First-principles data

compound & symmetry & system & functional & remark & highest-frequency Γ mode without LO–TO splitting [1/cm] & experiment \\
\hline
15R-zinc monosulfide & R3m & ε$_{biax}$ = +4.5% in the (0001) plane & GGA-PBEsol & without LO-TO splitting & 324 & unstrained ZnS (F-43m): highest zone-centre phonon = 276.9 cm⁻¹ (inelastic neutron scattering at room temperature) \\
CaCd2Zn2Te5 & R3m & -1.5% uniaxial strain along [0001] & r2SCAN meta-GGA & without LO-TO splitting & 235 & - \\
LaCo2GeSi & I4mm & - & GGA-PBEsol & without LO-TO splitting & 385 & - \\
ReO3-type tungstia & - & - & GGA-PBEsol & without LO-TO splitting & 583 & - \\
cubic sodium silver titanium sulfide (NaAg$_3$TiS$_4$) & P$\bar{4}$3m & - & r2SCAN meta-GGA & without LO-TO splitting & 382 & - \\
cubic zinc phosphide (Zn$_2$P) & Fm$\bar{3}$m & - & HSE06 hybrid DFT & without LO-TO splitting & 166 & - \\
Nb3B4 & Immm & -2.4% biaxial strain in the (100) plane & HISS & without LO-TO splitting & 870 & - \\
Y2C electride & R-3m & - & PET-OMat-S (machine-learned potential) & without LO-TO splitting & 375 & - \\
HRhS2 & Pmn21 & - & BEEF-vdW & without LO-TO splitting & 2585 & - \\
monoclinic SrNbSbO$_6$ & Cm & fixed BaNbSbO$_6$ cell & r2SCAN meta-GGA & without LO-TO splitting & 821 & - \\
Cu7Si & Fm-3m & - & HSE06 hybrid DFT & without LO-TO splitting & 269 & - \\
orthorhombic intermetallic VWIrNi & Pmmm & - & GGA-PBEsol & without LO-TO splitting & 279 & - \\
hexagonal hafnium zinc nitride (Hf$_2$ZnN) & P6$_3$/mmc & under 1.5 GPa & PET-OMat-S (machine-learned potential) & without LO-TO splitting & 538 & - \\
InGa2Al2As5 & I-4m2 & +3% uniaxial strain along [110] & SevenNet-0 (machine-learned potential) & without LO-TO splitting & 322 & - \\
monoclinic LiC$_2$O$_2$ & C2/m & ε$_{biax}$ = +2% in the (010) plane, all other strains zero & HISS & without LO-TO splitting & 1944 & - \\
tetragonal gallium aluminum phosphide (GaAl$_4$P$_5$) & I$\bar{4}$ & ε$_{biax}$ = +0.8% in the (001) plane & GGA-PBEsol & without LO-TO splitting & 432 & - \\
rhombohedral intermetallic Ni$_4$Au & R$\bar{3}$m & under 2 GPa & CHGNet 0.3.0 (machine-learned potential) & without LO-TO splitting & 281 & - \\
trigonal intermetallic Nb$_4$Ta$_3$Mo$_2$ & P$\bar{3}$m1 & fixed Nb$_4$W$_3$Mo$_2$ cell & PET-OMAD-S (machine-learned potential) & without LO-TO splitting & 234 & - \\
orthorhombic scandium digermanide (ScGe$_2$) & Cmcm & ε$_{biax}$ = +2% in the (001) plane, all other strains zero & r2SCAN meta-GGA & without LO-TO splitting & 256 & - \\
monoclinic elemental nitrogen (N) & C2/c & under 2 GPa & SevenNet-0+D3(BJ) (machine-learned potential) & without LO-TO splitting & 2439 & N2 (Pa-3) at ambient pressure: highest zone-centre phonon = 2328 cm⁻¹ (Raman) \\
La2AgMg & Amm2 & on the lattice of Sr2AgMg & GGA-PBEsol & without LO-TO splitting & 181 & - \\
cubic iron disilicide (FeSi$_2$) & Fm$\bar{3}$m & ε$_{biax}$ = +3.6% in the (001) plane & PET-OMat-S (machine-learned potential) & without LO-TO splitting & 326 & - \\
monoclinic Li$_2$Zn$_2$AsP & Cm & +2.4% [100] uniaxial strain & GGA-PBEsol & without LO-TO splitting & 340 & - \\
trigonal Sr$_3$OSe$_2$ & P$\bar{3}$m1 & - & GGA-PBEsol & without LO-TO splitting & 292 & - \\
tetragonal yttrium iron zinc carbide (Y$_2$FeZnC) & P4/mmm & +2.4% [110] uniaxial strain & PET-OMat-S (machine-learned potential) & without LO-TO splitting & 724 & - \\
Nb2WO8 & Cm & - & r2SCAN meta-GGA & without LO-TO splitting & 984 & - \\
monoclinic KHClI & Pm & - & HSE06 hybrid DFT & without LO-TO splitting & 2277 & - \\
rhombohedral cadmium zinc selenide (Cd$_3$ZnSe$_4$) & R3m & - & PET-OMat-S (machine-learned potential) & without LO-TO splitting & 209 & - \\
hexagonal intermetallic ZrNiAl & P6$_3$/mmc & - & PET-OMat-S (machine-learned potential) & without LO-TO splitting & 349 & - \\
VF5 & Cc & at 1.5 GPa & r2SCAN+D3(BJ) & without LO-TO splitting & 847 & - \\
orthorhombic intermetallic TiIn & Pmma & - & GGA-PBEsol & without LO-TO splitting & 225 & - \\
tetragonal PbGeO$_4$ & P$\bar{4}$2$_1$m & - & GGA-PBEsol & without LO-TO splitting & 720 & - \\